Simulation summary

compound  space group  case  functional  remark  result  lab value
CaZn3SeTe3  R3m, rhombohedral  -  r2SCAN+D4  -  mean electronic relative permittivity 6.539; long-wavelength refractive index (mean over directions) 2.557  -
Tl2CdZnF6  P4/mmm, tetragonal  at 8 GPa  SCAN+rVV10  -  volume 14 Å³ per atom  -
Mg2BeHgZn2Te6  C2, monoclinic  -  DFT-LDA  -  hole mass (harmonic mean over directions) 0.247 m_e  -
1T-SnSe2  P-3m1  +1.12% shear strain between [11-20] and [0001]  DFT-LDA  -  computed band gap 0.2 eV  unstrained SnSe2 (P-3m1): band gap = 1.31 eV (indirect absorption edge at 5-300 K)
Ti3VSi2  Cmmm, orthorhombic  -  SevenNet-l3i5 (machine-learned potential)  doubtful: it relaxed to a cell whose proportions differ from the given one's by over 8%  formation energy -0.6 eV per atom  -
Ti2TaNi  P4/mmm, tetragonal  -  rVV10  -  volume 16 Å³ per atom  -
Al3P2Sb  P3m1  -  DFT (PBEsol)  -  lowest optical phonon at the zone centre (negative if imaginary) 58.02 cm⁻¹; mean lattice thermal conductivity at 300 K 26.44 W/(m K); lattice thermal conductivity across the c axis at 300 K 32.09 W/(m K); lattice thermal conductivity along the c axis at 300 K 15.14 W/(m K); mean lattice thermal conductivity at 300 K with a single isotope of each element 26.72 W/(m K)  -
PdNiAuIn  Pmmm  -3% biaxial strain in the (001) plane  r2SCAN meta-GGA  -  volume 15 Å³ per atom  -